DFT results

A Sb dopant on a Nb site in L12 NbRh3 (25% Sb substitution) was studied in LDA+SOC, where its D(E) averaged from about 0.4 eV below to about 0.4 eV above EF equals 0.725 states/eV per atom. a (111)-oriented Y2FeGa6 surface (Fm-3m, no. 225) (film thickness 14.8 Å) was studied in PET-OMat-S (machine-learned potential), where its surface formation energy equals 1.0 J m⁻². a (100)-oriented ScSbTe surface (Pnma, no. 62) (film thickness 15.0 Å) was studied in BEEF-vdW (remark: doubtful: it includes the strain energy of another functional's geometry), where its surface formation energy equals 0.8 J m⁻². A P dopant on a Se site (next to 4 Ca and 2 Y) in Ca4YSe5 (I4/m, no. 87) (1/15 substitution) was studied in GGA-PBEsol, where its D(E) averaged from about 0.4 eV below to about 0.4 eV above EF equals 0.187 states/eV per atom. Within GGA-PBEsol, VMnRuZn (F-43m, no. 216) (remark: doubtful) is found to have a total magnetic moment per atom of 0.5 μB/atom. a (001)-oriented Sn2HgBi2 surface (P-1, no. 2) (film thickness 11.5 Å) was studied in HSE12 (remark: doubtful: it includes the strain energy of another functional's geometry), where its surface formation energy equals 0.4 J m⁻². The (010) surface of Cu2ZnSnSeTe3 (Cm) (4.2 Å film) was studied in GAM, where its theoretical direct band gap equals 0.930 eV. Within vdW-DF3-opt2, a W dopant on a Ta site in tantalum digermanide (TaGe2) (P3212, no. 153) (1/9 substitution) (remark: doubtful: it includes the strain energy of another functional's geometry) is found to have an energy of substitution of 1.1 eV. CaF2-type platinum dialuminide was studied in r²SCAN, where its D(E) averaged from about 0.2 eV below to about 0.2 eV above EF equals 0.379 states/eV per atom and its average vF equals 10.34 10⁵ m/s. Within HISS, a neutral In vacancy defect (site 5 of 7) in In7N2P2Sb3 (R3m, no. 160) (supercell size: 42 atoms) is found to have a D(E) averaged from about 0.4 eV below to about 0.4 eV above EF of 0.226 states/eV per atom. Within HSE, Sn substituting for Bi in La2BiO2 (I4/mmm) (1 in 5) is found to have a D(E) averaged from about 0.4 eV below to about 0.4 eV above EF of 0.164 states/eV per atom. Within r²SCANh, chalcopyrite AGSe is found to have a volume per atom of 25 Å^3/atom. Measurements on AgGaSe2 (I-42d) find a volume of 24.26 Å³/atom (diffraction). A neutral Ag vacancy defect in NiAgCu5 (I4mm, no. 107) (supercell size: 35 atoms) was studied in HSE, where its D(E) averaged from about 0.4 eV below to about 0.4 eV above EF equals 0.298 states/eV per atom. a (100)-oriented RbBi2Br7 surface (P-1, no. 2) (film thickness 14.7 Å) was studied in PET-MAD-S 1.6 (machine-learned potential), where its surface formation energy equals 0.2 J m⁻². Hg substituting for Zn (next to 4 S) in Zn5S2Te3 (I-4m2) (1 in 15) was studied in HSE (remark: doubtful: it includes the strain energy of another functional's geometry), where its energy of substitution equals 1.2 eV. Hf6IrSb2 (P31m, no. 157) was studied in optB88-vdW, where its D(E) averaged from about 0.4 eV below to about 0.4 eV above EF equals 0.661 states/eV per atom. Within vdW-DF2, a neutral Pd vacancy in Ba2PdSn3 (Fmmm) (24-atom cell) is found to have a D(E) averaged from about 0.4 eV below to about 0.4 eV above EF of 0.588 states/eV per atom. Within r²SCAN, a neutral Si-on-Sn antisite in SnGe14Si (P3m1, no. 156) (64-atom supercell, referenced to the pure elements) is found to have a formation energy of -0.3 eV. Within GLLB-SC, a sheet of LiZnCl3 (Cmc21) (1 layer) (remark: doubtful) is found to have a hole effective mass mh* harmonically averaged over directions of 1.270 m_0. An In dopant on an Al site (site 3 of 3) in Ba2Ag3Al4Sn (C222, no. 21) (1/12 substitution) was studied in MACE-MPA-0 (machine-learned potential), where its energy of substitution equals -0.2 eV. Within PET-MAD-S 1.6 (machine-learned potential), ZrPd2Cu (I4/mmm, no. 139) is found to have a C44 of 68.51 GPa, a VRH Poisson's ratio of 0.331, a polycrystalline P-wave velocity of 4.772 km/s, a vt (polycrystal) of 2.398 km/s and a Debye temperature from elastic constants of 321.7 K. A Cd dopant on a Ti site in tetragonal STO (I4/mcm, no. 140) (1/8 substitution) was studied in optB86b-vdW (remark: doubtful: it includes the strain energy of another functional's geometry), where its energy of substitution equals 10.3 eV. Within LDA, a (110)-oriented Rb2TcCl2I4 surface (C2/m, no. 12) (film thickness 6.1 Å) is found to have a theoretical VBM–CBM gap of 0.0 eV. The (11-20) surface of La2Pt3NiIn2 (P3m1) (11.4 Å film) was studied in HISS, where its work function φ equals 3.4 eV.